Compound	Symmetry	System	Theory	Remark	Highest phonon wavenumber at q = 0 (without LO–TO splitting) [cm^-1]	lab value
VTaN2	P-6m2, hexagonal	-	DFT-PBEsol	without LO-TO splitting	652	-
NbTa	Pm-3m, cubic	-	DFT (r2SCAN)	without LO-TO splitting	193	-
Sc2CdSe4	I-4, tetragonal	-	PET-OMAD-S (machine-learned potential)	without LO-TO splitting	286	-
AgCuGa	P3m1	-	DFT (r2SCAN)	without LO-TO splitting	203	-
delafossite copper aluminum dioxide	R-3m, rhombohedral	-0.75% axial strain in the [11-20] direction	DFT-PBEsol	without LO-TO splitting	755	unstrained CuAlO2 (rhombohedral delafossite, R-3m): highest zone-centre phonon 767.2 cm⁻¹ (Raman spectroscopy)
Cu2Sc	I4/mmm, tetragonal	-	PET-OMAD-S (machine-learned potential)	without LO-TO splitting	266	-
AsB3N4	P-43m	-	PET-OMat-S (machine-learned potential)	without LO-TO splitting	805	-
α-elemental gallium	-	-	DFT (r2SCAN)	without LO-TO splitting	240	highest zone-centre phonon 246 cm⁻¹ (Raman scattering)